Computed values

AuIrO4 (P21/c) | r²SCAN | maximum local magnetic moment: 0.27 μ_B | magnetic polarization J: 0.00 T | Fermi-level spin polarization magnitude: 0.00 % | E(lowest non-FM order) − E(FM): -9.8 meV per magnetic atom
orthorhombic W4B (No. 47) | r²SCAN | ΔH_f: -0.02 eV per atom
triclinic Sb2SiTe5 (No. 2) | r²SCAN+rVV10 | net spin moment: 0.00 μB/atom
Ag5BiSeS3 (P21) | r²SCAN+rVV10 | theoretical density: 7.25 g/cm³ | decomposition energy ΔE_d (compound minus competing phases): 1 meV per atom | cohesive energy (E_coh): 3.23 eV per atom
α-tin monoxide (No. 129) | r²SCAN+rVV10 | B_0: 46 GPa; vs measured: bulk modulus = 35 GPa (powder, energy-dispersive X-ray diffraction under pressure)
orthorhombic RbSrBr3 (No. 63) | HSE | calculated E_g (direct): 5.59 eV
triclinic YAgTa2Te6 (No. 2) | r²SCAN+rVV10 | maximum local magnetic moment: 0.26 μ_B
tetragonal Ag2InAlTe4 (No. 82) | r²SCAN+rVV10 | theoretical density: 5.66 g/cm³ | decomposition energy ΔE_d (compound minus competing phases): 0 meV per atom | cohesive energy (E_coh): 3.20 eV per atom
monoclinic Ca2CuSnGeAs (No. 11) | r²SCAN | ΔH_f: -0.63 eV per atom
cubic VCo (No. 221) | r²SCAN+rVV10 | net spin moment: 0.98 μB/atom
trigonal Mn2PtO6 (No. 162) | r²SCAN+U+rVV10 | ΔH_f: -1.37 eV per atom
Ta3W (Pm-3n), (210) surface | r²SCAN | surface energy σ: 2.77 J/m^2
tetragonal ErCoGe (No. 129) | r²SCAN (remark: 4f levels left out) | calculated electronic band gap: 0.00 eV
Mg3As2 (Ia-3) | r²SCANh | net spin moment: 0.00 μB/atom
cubic Ti3Si (No. 223) | r²SCAN (remark: the magnetic order is undecided) | maximum local magnetic moment: 0.48 μ_B | magnetic polarization J: 0.00 T | Fermi-level spin polarization magnitude: 0.00 % | E(lowest non-FM order) − E(FM): -3 meV per magnetic atom
NbV3O8 (C2) | r²SCAN+U | maximum local magnetic moment: 1.41 μ_B | magnetic polarization J: 0.37 T | E(lowest non-FM order) − E(FM): 17 meV per magnetic atom